BaCu2GeSe4 (P3121): calculated and measured properties

### Band gap
| source | value | notes |
|---|---|---|
| DD-r2SCANH with spin-orbit coupling | 1.57 eV | calculated |
| DD-RSH-CAM with spin-orbit coupling | 2.06 eV | calculated |
| DFT (r2SCAN) | 0.82 eV | calculated |
| an optimally tuned hybrid with spin-orbit coupling | 1.95 eV | calculated |
| hybrid DFT (HSE06) | 1.61 eV | calculated |
| r2SCAN+rVV10 | 0.86 eV | calculated |
| r2SCANh | 1.56 eV | calculated |
| measured | 1.88 eV | powder |
| measured | 1.91 eV | optical gap, at an unstated temperature |

### Lattice constant a
| source | value | notes |
|---|---|---|
| DFT (r2SCAN) | 6.531 Å | calculated |
| measured | 6.501 Å | single crystal, 296 K, single-crystal X-ray diffraction |

### Lattice constant c
| source | value | notes |
|---|---|---|
| DFT (r2SCAN) | 16.27 Å | calculated |
| measured | 16.266 Å | single crystal, 296 K, single-crystal X-ray diffraction |